Calculated properties

BaIrO₃ (space group C2/c, no. 15) | PBEsol | density of states within about 0.4 eV of the Fermi level 0.594 states/eV per atom
Cr2InS4 (space group I41/amd), Sn substituting for Cr, 1 in 8 | N12 | density of states within about 0.4 eV of the Fermi level 0.483 states/eV per atom | spin polarisation near the Fermi level -22.13 % | net spin moment of the cell 18.43 μB | largest spin moment on one atom 2.683 μB
Hf₂Ta₃VC₆ (space group P3m1, no. 156), neutral tantalum vacancy (site 2 of 3), 48-atom cell | TM | density of states within about 0.4 eV of the Fermi level 0.280 states/eV per atom
CaCo₃Ga₂ (space group P6/mmm, no. 191), titanium replacing calcium, 1 in 6 | r2SCAN (remark: doubtful) | density of states within about 0.4 eV of the Fermi level 0.673 states/eV per atom | spin polarisation near the Fermi level -41.71 % | net spin moment of the cell 24.82 μB | largest spin moment on one atom 1.783 μB
Bi₃Te₄ (space group C2/m, no. 12) | r2SCAN+rVV10 | density of states within about 0.4 eV of the Fermi level 0.424 states/eV per atom
Y₄Au₃Zn (space group P4/mmm, no. 123), neutral gold vacancy (8-fold site), 32-atom cell | r2SCAN+SOC (remark: doubtful) | density of states within about 0.4 eV of the Fermi level 0.575 states/eV per atom
antiperovskite Sc3InN (space group Pm-3m) | HSE12s | density of states within about 0.4 eV of the Fermi level 0.408 states/eV per atom
Y₈AuGe₅ (space group I4̄, no. 82), neutral gold on the germanium site (site 1 of 2), 28-atom cell | PBEsol | density of states within about 0.4 eV of the Fermi level 0.712 states/eV per atom
Co₂HfSi₂ (space group I4/mmm, no. 139) | r2SCAN+SOC | density of states within about 0.4 eV of the Fermi level 0.476 states/eV per atom
Hf₅C₃Sn₂ (space group C2/m, no. 12), neutral tin vacancy, 30-atom cell | HSE06 | density of states within about 0.4 eV of the Fermi level 0.303 states/eV per atom
KFeF3 (space group Pm-3m) | LDA | density of states within about 0.4 eV of the Fermi level 0.640 states/eV per atom | spin polarisation near the Fermi level -100 % | largest spin moment on one atom 3.803 μB [observed: ordered moment = 4.42 μB (for Fe)]
SrMg₄Ge₃ (space group P4/mmm, no. 123) | PBEsol | density of states within about 0.4 eV of the Fermi level 0.204 states/eV per atom